Ga3Al3N2P4 [Cm], (010) plane strained biaxially by -0.8% by LDA → volume 16 Å³ per atom
Li3La [P4/mmm] by PBE → density of states within about 0.2 eV of the Fermi level 1.599 states/eV per atom, mean Fermi velocity 1.810 10⁵ m/s
PtNiCu6 [P4/mmm] by BLYP → density of states within about 0.2 eV of the Fermi level 0.486 states/eV per atom
Co2Ni2GeSi3 [Pm] by r2SCAN → density of states within about 0.2 eV of the Fermi level 0.339 states/eV per atom
α-quartz SiO2 [P3_221] by BLYP → energy relative to the C2221 structure 15.53 meV/atom
alpha-cristobalite GeO2 [P41212] by HSE06@PBE → calculated smallest direct gap 5.094 eV; vs experimental value: GeO2 (rutile, P42/mnm): band gap 4.68 eV (10 K, optical absorption)
In2GaAlO6 [P-6m2] by GW (G₀W₀@PBE) → calculated band gap 3.4 eV
WPdGe [P-62m] by PBE → volume 15 Å³ per atom
ordered Zr0.5Ti0.5O2 [Cmmm] by GW (G₀W₀@PBE) → calculated smallest direct gap 3.750 eV; vs experimental value: Zr0.5Ti0.5O2 (alloy, Pbcn): band gap 3.65 eV (diffuse reflectance at room temperature)
MnSe2 [Pa-3], (001) plane strained biaxially by +3% by r2SCAN+rVV10 (remark: not the ground state) → density of states within about 0.4 eV of the Fermi level 0.430 states/eV per atom, spin polarisation near the Fermi level 13.17 %, largest spin moment on one atom 3.356 μB; vs experimental value: unstrained MnSe2 (cubic, Pa-3): ordered moment 5 μB (for Mn, 4.2 K)
HfTaO4 [P-4m2] by SevenNet-0 (machine-learned potential) → elastic constant C44 28.36 GPa, Poisson's ratio (Hill average) 0.362, longitudinal speed of sound in a polycrystal 4.850 km/s, transverse speed of sound in a polycrystal 2.258 km/s, elastic Debye temperature 339.8 K
Sr2HgOsO6 [Fm-3m] by SCAN → density of states within about 0.2 eV of the Fermi level 0.444 states/eV per atom, spin polarisation near the Fermi level 100 %, largest spin moment on one atom 1.391 μB
RuPtCu2Al8 [C2], (001) plane strained biaxially by +0.5% by PBE → longest distance from Cu to its first shell of neighbours 2.644 Å, strain normal to the (001) plane -0.623 %
β-Si3N4 [P6_3/m], under biaxial strain of +2.4% in the (0001) plane, other dimensions fixed by MACE-MPA-0+D3(BJ) (machine-learned potential) (remark: without LO-TO splitting) → highest zone-center phonon 927 cm⁻¹; vs experimental value: unstrained Si3N4 (P63/m): highest zone-centre phonon 1047 cm⁻¹ (Raman)
Sr2LaRuO6 [R-3], -3% biaxial strain in the (11-20) plane by PBE → volume 15 Å³ per atom
AuBiO2 [P4mm] by PBE+D3(BJ) → density of states at the Fermi level 0.127 states/eV per atom